Computed values

Os7Lu4Ge6 in Im-3m by DFT-r2SCAN -> ΔH_f -0.5 eV per atom
RbCuHgS2 in I-4m2 by r2SCAN+rVV10 -> magnetic moment 0.0 μB per atom
NiSrTeO6 in R3 by r2SCAN+U -> ΔH_f -1.6 eV per atom
SnPdRh2 in Fm-3m by DFT-r2SCAN -> maximum atomic magnetic moment μ_max 0.31 Bohr magnetons, magnetisation μ_0M 0.13 T, spin polarization ratio at the Fermi energy (absolute value) 67 %, energy advantage of parallel spin alignment over the best alternative arrangement 9 meV per magnetic atom
VZr2H6 in P4/nmm by DFT-r2SCAN -> magnetic moment 0.0 μB per atom
FeVP in Pnma by DFT-r2SCAN -> volume per atom 11 Å³ per atom
delafossite AgCoO2 in R-3m by DFT-PBE -> modulus of rigidity (G) 54 GPa, elastic modulus (E) 146 GPa
AlGaCdTe4 in I-4 by DFT-r2SCAN -> volume per atom 33 Å³ per atom
IrPSe in Pca21 by HSE06+D3 -> computed smallest direct band-gap energy E_g,dir 2.98 eV, bandgap calculated with spin–orbit coupling (SOC) 2.01 eV, crystallographic density D_x 10.61 g cm⁻³, energy relative to competing phases -183 meV/atom; vs measured: IrPSe (pyrite-type derivative): density = 10.3 g/cm³ (298 K, ordered, X-ray density)
SeBr2 in R-3 by r2SCAN+D4 -> ΔH_f 0.0 eV per atom
SnCo2Mg in Fm-3m by DFT-PBE -> ΔH_f -0.1 eV per atom
Mg2NiH4 in C2/c by r2SCAN+rVV10 -> volume per atom 9 Å³ per atom; vs measured: Mg2NiH4 (C2/m): volume = 9.81 Å³/atom (diffraction)
Zr3HfRb2O9 in R3m, compare: mixture by RPBE against the same mixture -> E_RPBE(compound) − E_RPBE(competing-phase mixture) 14 meV/atom
MgRe4Si2 in P42/mnm by DFT-PBEsol -> magnetic moment 0.0 μB per atom
TlKTe2 in I4/mcm by DFT-PBE -> crystallographic density D_x 5.62 g cm⁻³, energy relative to competing phases 46 meV/atom, cohesive energy E_c 2.45 eV per atom
MnCo2S4 in Imma by DFT-PBE -> ΔH_f -0.5 eV per atom
TaSCl in R3m by rev-vdW-DF2 -> magnetic moment 0.0 μB per atom
HgPb2F6 in P-62m by r2SCAN+rVV10 -> volume per atom 14 Å³ per atom
ScBeCuTe3 in R3m by DFT-HSE06 -> computed smallest direct band-gap energy E_g,dir 1.60 eV
KOH·2H2O in P4mm by DFT-r2SCAN -> crystallographic density D_x 1.89 g cm⁻³, energy relative to competing phases -2 meV/atom, cohesive energy E_c 3.56 eV per atom
Ir2YB2 in Fddd, non-spin-polarized by DFT-r2SCAN -> modulus of rigidity (G) 53 GPa, elastic modulus (E) 146 GPa
Fe3K2Se4 in Ibam by DFT-r2SCAN -> maximum atomic magnetic moment μ_max 3.25 Bohr magnetons, magnetisation μ_0M 0.00 T, energy advantage of parallel spin alignment over the best alternative arrangement -117 meV per magnetic atom; vs measured: KFe1.5Se2 (alloy, 122 structure, rhombic Fe-vacancy order): ordered moment = 2.8 μB (for Fe, approximate; stripe order, phase in semiconducting K0.85Fe1.54Se2, neutron scattering)
FeF3 in Im-3 by DFT-HSE06 -> volume per atom 14 Å³ per atom; vs measured: FeF3 (R-3c): volume = 12.98 Å³/atom (diffraction)
LiHB2O4 in Pc by DFT-HSE06 -> computed smallest direct band-gap energy E_g,dir 8.72 eV
SnMnTi in P4/nmm by DFT-r2SCAN -> volume per atom 19 Å³ per atom
CrRbBrCl2 in Ibam by r2SCAN+U+rVV10 -> ΔH_f -1.6 eV per atom
ThK2Se3 in C2/m by DFT-r2SCAN -> computed energy gap 3.1 eV
NiAs-type TiTe in P63/mmc by DFT-PBE -> ΔH_f -0.6 eV per atom
NiO2 in Pnnm by DFT-PBE -> K_0 202 GPa
Cs3As in Fm-3m by DFT-r2SCAN -> ΔH_f -0.4 eV per atom
Mn3C in Pnma by DFT-r2SCAN -> crystallographic density D_x 6.84 g cm⁻³, energy relative to competing phases 98 meV/atom, cohesive energy E_c 4.30 eV per atom, electronic DOS g(E_F) 0.54 per eV per atom; vs measured: density = 7.53 g/cm³ (X-ray)
Fe3VO6 in C2/c by r2SCAN+U -> volume per atom 11 Å³ per atom